Calculated properties

Task: estimate the r2SCAN+D3(BJ) result for PtSSe3Sn (P3m1, no. 156).
Answer: atomic volume 23.1 A^3/atom

Task: estimate the LDA result for GeBiInTe4 (P2).
Answer: atomic volume 31.6 A^3/atom

Task: estimate the SevenNet-l3i5 (machine-learned potential) result for Ge (Ia-3, no. 206).
Answer: atomic volume 22.0 A^3/atom
Measurements on Ge (Fd-3m) find a volume of 22.63 Å³/atom (298 K, diffraction).

Q: What does PBEsol give for AsNbPTa (Imm2, no. 44) (uniaxial strain ∥ [100]: +3%)?
A: The atomic volume is 16.5 A^3/atom.

Q: What does PBE give for Co2Rh2Ru (I4/mmm, no. 139)?
A: The atomic volume is 12.9 A^3/atom.

Task: estimate the PBE result for FeSi-type MnSi (-1% equibiaxial strain in (001)).
Answer: atomic volume 11.4 A^3/atom
In experiments on unstrained MnSi (P213), the volume is 11.82 Å³/atom (diffraction).

Task: estimate the PET-OMat-S (machine-learned potential) result for Cd2MgTe4Zn (Fmm2, no. 42).
Answer: atomic volume 34.1 A^3/atom

Task: estimate the LDA result for L12 FeNi3.
Answer: atomic volume 10.2 A^3/atom
Measurements on FeNi3 (Pm-3m) find a volume of 11.14 Å³/atom (diffraction).